Computed values

We ran rVV10 on GeIn2Sb2Te7 in P3m1 (on the lattice of GeBi2Sb2Te7) and found that its mean distance to the nearest neighbour is 3.049 Å and its mean distance from the In site to its 6 nearest neighbours is 3.104 Å. We ran r²SCAN on GaAlNP in P3m1 and found that its energy of formation is -0.55 eV/atom. When fluorite-type TiH2 is calculated with GGA-PBEsol, the density of states within about 0.2 eV of the Fermi level is 0.565 states/eV per atom and the mean Fermi velocity is 1.945 10⁵ m/s. We ran GGA-PBEsol on TiTaN in Cmmm ([100]–[001] shear strain: +5.4%) and found that its density of states within about 0.2 eV of the Fermi level is 0.552 states/eV per atom. We ran GGA-PBE on Ru2CoPd in P4/mmm (at the lattice parameters of Fe2CoPd) and found that its density of states within about 0.2 eV of the Fermi level is 1.403 states/eV per atom, its mean Fermi velocity is 3.120 10⁵ m/s, its spin polarisation near the Fermi level is -17.54 % and its largest spin moment on one atom is 1.159 μB. When Fe2CoPd in P4/mmm (-4.5% biaxial strain parallel to (001)) is calculated with GGA-PBE, the volume is 12.4 Å³/atom. We ran MACE-MPA-0 (machine-learned potential) on Ca2TiSnO6 in P4/mmm (remark: without LO-TO splitting) and found that its top optical phonon is 807 cm-1. We ran GGA-PBEsol on Pt3Ni5Si4 in P3m1 (+2.25% biaxial strain in (10-10), no Poisson relaxation) and found that its mean distance to the nearest neighbour is 2.346 Å, its shortest distance from Si to its first shell of neighbours is 2.257 Å and its longest distance from Si to its first shell of neighbours is 3.097 Å. When SrV2Ta2O9 in Cmc21 is calculated with PBE+U, the volume is 13.7 Å³/atom. We ran GGA-PBEsol on WTi4C5 in R-3m (-1.5% biaxial strain parallel to (0001)) and found that its lattice constant a is 2.993 Å, its lattice constant c is 37.74 Å, its density is 7.409 g/cm³, its mean distance to the nearest neighbour is 2.131 Å, its shortest distance from W to its first shell of neighbours is 2.147 Å and its longest distance from W to its first shell of neighbours is 2.147 Å. We ran PBE+U on ZnFeF5 in P-1 and found that its lattice constant a is 5.290 Å, its lattice constant b is 5.496 Å and its lattice constant c is 7.391 Å. We ran PET-OMat-S (machine-learned potential) on Zr2InC MAX phase in P63/mmc and found that its energy of formation is -0.74 eV/atom. When SrHfO3 in Pm-3m (at the lattice parameters of SrTiO3) is calculated with r²SCAN0, the computed smallest direct gap is 6.901 eV. In the lab, SrHfO3 (Pnma) shows a band gap of 6.1 eV (film, spectroscopic ellipsometry). When cubic perovskite NiAgF3 in Pm-3m is calculated with r²SCAN (remark: doubtful), the Poisson's ratio (Hill average) is 0.379, the longitudinal speed of sound in a polycrystal is 4.906 km/s, the transverse speed of sound in a polycrystal is 2.169 km/s and the elastic Debye temperature is 319.4 K. When delafossite CuTaN2 (+0.8% biaxial strain parallel to (10-10)) is calculated with GGA-PBE, the hole mass (harmonic mean over directions) is 0.342 m_e, the energy relative to the unstrained cell is 1.986 meV/atom and the mean in-plane stress, positive in tension is 3.665 GPa. When LaYMn2O6 in P-3m1 is calculated with GGA-PBEsol, the volume is 13.1 Å³/atom.